Q: What does r2SCAN give for Fe2S3 (iron(III) sulfide) [R-3c, rhombohedral] (+1.5% uniaxial strain along [0001]) (remark: doubtful)?
A: The density of electronic states g(E) within roughly 0.2 eV on either side of the Fermi level is 0.287 states/eV per atom.

Q: What does PBEsol give for CSn5 [Imm2, orthorhombic] (at 2 GPa)?
A: The cell length a is 4.128 angstrom, the unit-cell parameter b is 12.68 angstrom, the c-axis lattice parameter is 6.042 angstrom, the density is 6.357 g/cm3, the average nearest-neighbor distance is 2.397 angstrom and the average distance from the Sn site to its first coordination shell is 2.603 angstrom.

Q: What does MACE-MPA-0 (machine-learned potential) give for La2ScGaO6 [Fm-3m]?
A: The volume per atom is 13 Å^3/atom.

Experiment gives unstrained ZrO2 (monoclinic, P21/c) a smallest direct gap of 5.3 eV (electron energy loss spectroscopy).
Q: What does LDA give for monoclinic zirconia (+1.2% uniaxial strain along [100])?
A: The theoretical lowest direct bandgap is 3.490 eV.